Calculated properties

Within MACE-MPA-0 (machine-learned potential), trigonal Ga3P2As (space group P3m1) is found to have an average volume per atom of 22 Å³/atom.

Within PBEsol, Cs2SnGeI6 (space group P4/m) is found to have an average volume per atom of 43 Å³/atom.

Within MACE-MPA-0 (machine-learned potential), monoclinic zirconium tungsten tin sulfide (ZrWSn2S8) (space group C2/m) is found to have an average volume per atom of 23 Å³/atom.

tetragonal strontium titanium hafnium oxide (Sr2TiHfO6) (space group P4/mmm) was studied in PBE, where its average volume per atom equals 13 Å³/atom.

Within LDA, Heusler Ni2MnGe (space group Fm-3m) (P = 5 GPa) is found to have an average volume per atom of 11 Å³/atom.

SC16 aluminum arsenide was studied in MACE-MPA-0 (machine-learned potential), where its average volume per atom equals 22 Å³/atom. In experiments on AlAs (F-43m), the volume is 22.67 Å³/atom (diffraction).

Within PET-MAD-S 1.6 (machine-learned potential), GeNiSi (space group F-43m) is found to have an average volume per atom of 14 Å³/atom.

Within CHGNet 0.3.0 (machine-learned potential), cubic TiPtAl2 intermetallic (space group Fm-3m) (P = 4.5 GPa) is found to have an average volume per atom of 15 Å³/atom.

Within PBEsol, trigonal InGa2SbBi2 (space group P3m1) (under biaxial strain of +0.75% in the (0001) plane) is found to have an average volume per atom of 33 Å³/atom.

hexagonal KGeAsCl2 (space group P-6m2) (P = 4.5 GPa) was studied in PBE, where its average volume per atom equals 26 Å³/atom.

RbLiTa2O6 (space group R32) (at 20 GPa) was studied in PBEsol, where its average volume per atom equals 11 Å³/atom.

WSSe (space group Pm) (-1.2% biaxial strain in the (001) plane) was studied in GFN1-xTB (tight binding), where its average volume per atom equals 17 Å³/atom.

HgZnSeTe (space group R3m) was studied in LDA, where its average volume per atom equals 27 Å³/atom.

monoclinic SiGe5N8 (space group Pm) (under biaxial strain of +1.5% in the (001) plane) was studied in PET-OMat-S (machine-learned potential), where its average volume per atom equals 13 Å³/atom.

Within PBEsol, monoclinic LiGeTaO5 (space group C2/c) (ε_[010] = +2.4%, uniaxial) is found to have an average volume per atom of 13 Å³/atom. When unstrained LiGeTaO5 (C2/c) is measured, the volume is 12.53 Å³/atom (293 K, diffraction).

cubic barium strontium hafnium oxide (BaSrHf2O6) (space group Fm-3m) (under biaxial strain of -3% in the (001) plane) was studied in PBEsol, where its average volume per atom equals 13 Å³/atom.

hexagonal Y4P2O3 (space group P-6m2) was studied in PBE, where its average volume per atom equals 18 Å³/atom.

Within PET-OMAD-S (machine-learned potential), In3AlN4 (space group C2/m) (-1% uniaxial strain along [001]) is found to have an average volume per atom of 12 Å³/atom.

cubic InPb intermetallic (space group Pm-3m) was studied in PBE, where its average volume per atom equals 30 Å³/atom.

tetragonal GeSb2Se4 (space group I-4m2) was studied in PBEsol, where its average volume per atom equals 25 Å³/atom.

Within PBE, trigonal AlGa2P2Sb (space group P3m1) is found to have an average volume per atom of 24 Å³/atom.

Within r2SCAN, monoclinic Ru2Pt intermetallic (space group C2/m) is found to have an average volume per atom of 14 Å³/atom.

tetragonal MnFeNi2 intermetallic (space group I-4m2) (ε_[100] = +0.75%, uniaxial) was studied in PET-OMat-S (machine-learned potential) (remark: not the ground state), where its average volume per atom equals 11 Å³/atom.

Within SevenNet-0 (machine-learned potential), rhombohedral Ba4MgCdSn2 intermetallic (space group R-3m) is found to have an average volume per atom of 39 Å³/atom.

Within PBE+D3(BJ), tetragonal magnesium tin oxide (MgSn3O4) (space group P4mm) (P = 4 GPa) is found to have an average volume per atom of 16 Å³/atom.

YLuSi2O7 (space group C2) was studied in PET-OMat-S (machine-learned potential), where its average volume per atom equals 13 Å³/atom.

rhombohedral KS3Cl (space group R3m) was studied in MACE-MPA-0 (machine-learned potential), where its average volume per atom equals 31 Å³/atom.

cubic perovskite Rh3YB (under biaxial strain of +1.5% in the (110) plane) was studied in SevenNet-l3i5 (machine-learned potential), where its average volume per atom equals 15 Å³/atom. In experiments on unstrained Rh3YB (Pm-3m), the volume is 14.44 Å³/atom (diffraction).

Within RPBE, hexagonal TiWAl intermetallic (space group P-6m2) (P = 5 GPa) is found to have an average volume per atom of 16 Å³/atom.

Within PET-OMat-S (machine-learned potential), MgS (space group P63mc) is found to have an average volume per atom of 23 Å³/atom. Experimentally, MgS (Fm-3m) has a volume of 17.61 Å³/atom (diffraction).

trigonal ZrSi7C8 (space group P3m1) was studied in r2SCAN, where its average volume per atom equals 11 Å³/atom.

3R-niobium diselenide (space group R3m) was studied in r2SCAN+rVV10, where its average volume per atom equals 22 Å³/atom. As measured, it has a volume of 21.62 Å³/atom (diffraction).